Computed values

With r2SCAN meta-GGA, we obtain for Cu₄Pt₅Mo (No. 123) ((001) plane strained biaxially by +2%) a volume of 14 Å³/atom. Calculations on Ag₃CuTi₄Zr₄ (No. 107) with EAM (force field) (remark: doubtful: it relaxed to a cell whose proportions differ from the given one's by over 8%) yield a volume of 19 Å³/atom. Calculations on HgPbS₂ (No. 123) with DFT-LDA yield a volume of 22 Å³/atom. With SevenNet-l3i5 (machine-learned potential), we obtain for ZnIrY₂ (No. 123) a volume of 22 Å³/atom. Calculations on Al₂PtZn₂IrMn₂ (No. 115) with DFT (PBEsol) yield a volume of 14 Å³/atom. With MACE-MPA-0 (machine-learned potential), we obtain for Li₄K₂SbAs (No. 25) a volume of 26 Å³/atom. With DFT (PBEsol), we obtain for calcium ferrite-type Al₂CaO₄ (No. 62) a volume of 9 Å³/atom. Experiment gives Al2CaO4 (P21/c) a volume of 12.73 Å³/atom (diffraction). Calculations on Au₄PdCa₅ (No. 123) with r2SCAN meta-GGA yield a volume of 23 Å³/atom.